Calculated properties

When LuCu4In (F-43m, #216) is calculated with DFT-r2SCAN (remark: without LO-TO splitting), the highest-frequency Γ mode without LO–TO splitting is 282 cm⁻¹.
We ran DFT-HSE06 on Ba2CuIn (Fm-3m, #225) (remark: without LO-TO splitting) and found that its highest-frequency Γ mode without LO–TO splitting is 91 cm⁻¹.
When Ga3AlPSb3 (Cm) (+1% biaxial strain in the (010) plane) is calculated with PET-OMat-S (machine-learned potential) (remark: without LO-TO splitting), the highest-frequency Γ mode without LO–TO splitting is 361 cm⁻¹.
When CaCdZn2S4 (Amm2, #38) (-0.75% uniaxial strain along [100]) is calculated with DFT-PBEsol (remark: without LO-TO splitting), the highest-frequency Γ mode without LO–TO splitting is 325 cm⁻¹.
When VSi (P213) is calculated with DFT-r2SCAN (remark: without LO-TO splitting), the highest-frequency Γ mode without LO–TO splitting is 475 cm⁻¹.
We ran r2SCAN+D3(BJ) on MgPdO3 (P6322, #182) (remark: without LO-TO splitting) and found that its highest-frequency Γ mode without LO–TO splitting is 622 cm⁻¹.
When Al2Se2Te (I41md, #109) (-3% uniaxial strain along [100]) is calculated with DFT-r2SCAN (remark: without LO-TO splitting), the highest-frequency Γ mode without LO–TO splitting is 438 cm⁻¹.
We ran DFT (LDA) on ZnO (F-43m, #216) (+2.4% uniaxial strain along [001]) (remark: without LO-TO splitting) and found that its highest-frequency Γ mode without LO–TO splitting is 419 cm⁻¹. In experiments on ZnO (P63mc), the highest zone-centre phonon is 552 cm⁻¹ (the silent B1 mode, at 10 K, by inelastic neutron scattering, on a single crystal).
We ran DFT-r2SCAN on PbCd3Se3Te (Pmm2, #25) (remark: without LO-TO splitting) and found that its highest-frequency Γ mode without LO–TO splitting is 177 cm⁻¹.
We ran PBEsol+D3(BJ) on CuSnBi (F-43m, #216) (remark: without LO-TO splitting) and found that its highest-frequency Γ mode without LO–TO splitting is 126 cm⁻¹.
When Ag2BiGaS4 (I-4) is calculated with DFT-r2SCAN (remark: without LO-TO splitting), the highest-frequency Γ mode without LO–TO splitting is 330 cm⁻¹.
When Cd4HgS4Te (Imm2) (-2% biaxial strain in the (001) plane) is calculated with PET-OMat-S (machine-learned potential) (remark: without LO-TO splitting), the highest-frequency Γ mode without LO–TO splitting is 270 cm⁻¹.